Computed values

crystal	symmetry	system	functional	remark	result	measured
zinc-blende magnesium sulphide	-	-	hybrid DFT (HSE06)	-	cell parameter a 5.663 Å; calculated density 2.062 g/cm^3; nearest-neighbor distance averaged over all atoms 2.452 Å; avg. distance from Mg to its 4 NNs 2.452 Å	a = 5.62 Å (zincblende); MgS (cubic, Fm-3m): density = 2.68 g/cm³ (theoretical density)
TaW₅Mo₂	I4/mmm	-	DFT (r2SCAN)	-	cell parameter a 6.355 Å; length of lattice vector c 6.356 Å	-
Sr₂LaFe₃O₉	P-3m1	-	DFT (r2SCAN)	-	cell parameter a 5.444 Å; length of lattice vector c 6.664 Å	-
Au5Sn4	I4/m	-	DFT-PBEsol	-	cell parameter a 10.21 Å; length of lattice vector c 4.053 Å; calculated density 11.47 g/cm^3; nearest-neighbor distance averaged over all atoms 2.698 Å; shortest nearest-neighbor distance 2.670 Å	-
Mg₃Cd₃Se₄Te₂	P3m1	Bi_Te defect (next to 4 Cd), 1/8 substitution	DFT (r2SCAN)	-	cell parameter a 4.370 Å; length of lattice vector c 21.62 Å; avg. dopant–NN distance (4 neighbors) 2.829 Å; change in average atomic volume 0.128 %	-
Ba₂SrB₂O₆	C2/m	-	DFT (r2SCAN)	-	cell parameter a 9.825 Å; lattice parameter b 5.494 Å; length of lattice vector c 6.893 Å	-
UCu₂Si₂	I4/mmm	La_U defect, 1/5 substitution	DFT-PBEsol	-	cell parameter a 3.953 Å; length of lattice vector c 9.864 Å; avg. dopant–NN distance (16 neighbors) 3.110 Å; change in average atomic volume 2.024 %	-
CaCu₂O₄	I4₁/a	Sr_Ca defect, 1/4 substitution	DFT (r2SCAN)	-	cell parameter a 5.774 Å; length of lattice vector c 9.449 Å; avg. dopant–NN distance (8 neighbors) 2.538 Å; change in average atomic volume 2.283 %	-
Y₂Ir₃Ga	P6₃/mmc	-	DFT (r2SCAN)	-	cell parameter a 5.531 Å; length of lattice vector c 8.074 Å; calculated density 12.80 g/cm^3; nearest-neighbor distance averaged over all atoms 2.718 Å; shortest nearest-neighbor distance 2.593 Å	-
TaRu₅	P-62m	-	DFT (r2SCAN)	-	cell parameter a 4.763 Å; length of lattice vector c 4.354 Å; calculated density 13.33 g/cm^3; nearest-neighbor distance averaged over all atoms 2.685 Å; shortest nearest-neighbor distance 2.676 Å	-
baddeleyite titania	-	-	DFT-PBEsol	-	cell parameter a 4.780 Å; lattice parameter b 4.861 Å; length of lattice vector c 5.002 Å	-
powellite (calcium molybdate)	-	Ga_Ca defect, 1/4 substitution	DFT-PBEsol	-	cell parameter a 5.166 Å; length of lattice vector c 11.34 Å; avg. dopant–NN distance (8 neighbors) 2.436 Å; change in average atomic volume -1.210 %	-
Ba3FeSb2O6	P-3m1	-	DFT (r2SCAN)	not the ground state	cell parameter a 5.834 Å; length of lattice vector c 6.950 Å; calculated density 6.544 g/cm^3; nearest-neighbor distance averaged over all atoms 2.235 Å; shortest nearest-neighbor distance 2.040 Å	-
KSrRhH₆	F-43m	Ir_Rh defect, 1/8 substitution	DFT (r2SCAN)	-	cell parameter a 7.733 Å; avg. dopant–NN distance (6 neighbors) 1.675 Å; change in average atomic volume 0.048 %	-
MoSi2-type Ti₂Pd	-	-	DFT (r2SCAN)	-	cell parameter a 3.101 Å; length of lattice vector c 9.937 Å	a = 3.09, c = 10.054 Å (X-ray powder diffraction)
Mo₂V₂STe₇	P3m1	In_V defect (6-fold site), 1/6 substitution	rVV10	-	cell parameter a 3.605 Å; length of lattice vector c 27.77 Å; avg. dopant–NN distance (6 neighbors) 2.991 Å; change in average atomic volume 2.205 %	-